First-principles data

| formula | space group | theory | remark | net magnetization [μ_B/atom] | measured |
|---|---|---|---|---|---|
| monoclinic Ba$_{2}$GaSe$_{3}$ | P2$_{1}$/m, #11 | r²SCAN | - | 0.00 | - |
| AgC2Sb | P21/m | r2SCAN+rVV10 | - | 0.00 | - |
| tetragonal FeCr$_{2}$O$_{4}$ | - | r2SCAN+U | - | 0.29 | FeCr2O4 (Fd-3m): saturation moment per atom 0.1143 μB (powder) |
| CuPI5 | P21 | r2SCAN+rVV10 | - | 0.00 | - |
| orthorhombic Sr$_{2}$NiGa$_{5}$Si | Pmmn, #59 | r²SCAN | - | 0.00 | - |
| tetragonal Ta$_{5}$Re$_{2}$Os$_{8}$Al$_{5}$ | P4/mmm, #123 | r²SCAN | - | 0.00 | - |
| rhombohedral Ge$_{3}$Se$_{7}$ | R$\bar{3}$m, #166 | r2SCAN+rVV10 | - | 0.00 | - |
| Ta4Mn | R-3m | r²SCAN | - | 0.00 | - |
| BaMn2O4 | I41/a | r2SCANh | - | 0.00 | - |
| TlPb3O3F | Pm | r2SCAN+rVV10 | - | 0.00 | - |
| DyMnSi | Pnma | r²SCAN | 4f moments left out | 0.00 | - |
| rhombohedral Ni$_{4}$Pd$_{3}$Cu | R$\bar{3}$m, #166 | r²SCAN | - | 0.51 | - |
| Y2MoO5 | P-1 | r²SCAN | - | 0.00 | - |
| SrSc2TiS6 | C2/c | r²SCAN | - | 0.00 | - |
| cubic YZr$_{3}$O$_{3}$N$_{3}$ | I2$_{1}$3, #199 | r²SCAN | - | 0.00 | - |
| trigonal Tl$_{6}$Si$_{2}$O$_{7}$ | P$\bar{3}$, #147 | r²SCAN | - | 0.00 | - |
| hexagonal Ti$_{2}$Mn$_{3}$Si | P6$_{3}$/mmc, #194 | PBEsol | - | 0.00 | - |
| Ca2MnAl3 | R-3m | r²SCAN | - | 0.00 | - |
| monoclinic Ag$_{2}$InI$_{5}$ | C2, #5 | r²SCAN | - | 0.00 | - |
| trigonal InTiWN$_{2}$ | P3m1, #156 | r²SCAN | the magnetic order is undecided | 0.00 | - |
| Sb2F5 | P21 | r2SCAN+rVV10 | - | 0.00 | - |
| orthorhombic NbFeCo | Imma, #74 | r²SCAN | - | 1.46 | - |
| Sn2IrO6 | Cmmm | r2SCAN+rVV10 | the magnetic order is undecided | 0.03 | - |
| trigonal TiMo$_{3}$Mn$_{6}$Ge$_{2}$ | P3m1, #156 | r²SCAN | the magnetic order is undecided | 0.00 | - |